Mg2PtSi (P63/mmc), (10-10) surface, 7.4 Å film / DFT-PBE (remark: doubtful) / density of states within about 0.2 eV of the Fermi level 0.436 states/eV per atom
2H-TaS2, two-dimensional (2D) nanosheet, N = 5 layers / DFT (LDA) / work function 6.21 eV [measured: TaS2 (P63/mmc): work function 5.6 eV]
orthorhombic GaAlNP (Pmn21, No. 31) / DFT-r2SCAN / lattice constant a 3.489 Å / lattice constant b 6.143 Å / lattice constant c 5.692 Å / density 3.857 g/cm³ / mean distance to the nearest neighbour 2.024 Å / mean distance from Al to its nearest neighbour 1.886 Å
Nb2VN3 (Pmn21), (100) surface, 5.8 Å film / RPBE / work function 3.79 eV
monoclinic Cd3HgZn2S6 (Cm, No. 8) / DFT-r2SCAN / lattice constant a 15.01 Å / lattice constant b 4.026 Å / lattice constant c 9.680 Å
C2AsPTe, two-dimensional (2D) nanosheet / DFT-PBEsol / density of states within about 0.4 eV of the Fermi level 0.234 states/eV per atom / energy of mixing from C2As2Te and C2P2Te as such sheets -8.825 meV/atom
hexagonal SiC(10-10) (P63/mmc, No. 194), film 7.4 angstroms in thickness / PET-OMat-S (machine-learned potential) / surface energy 2.57 J/m² [measured: SiC (phase not stated): mean surface energy 2.8 J/m² (ceramic)]
monoclinic MgZn2O3 (P21, No. 4), point defect V_{O} (q = 0) (next to 3 Mg and 1 Zn), calculated in a cell of 24 atoms / HSE06@PBE / calculated widest gap near the Fermi level 2.053 eV / calculated gap between filled and empty levels 2.053 eV [measured: MgZn2O3 (alloy, P63mc): band gap 3.99 eV (film, optical transmission)]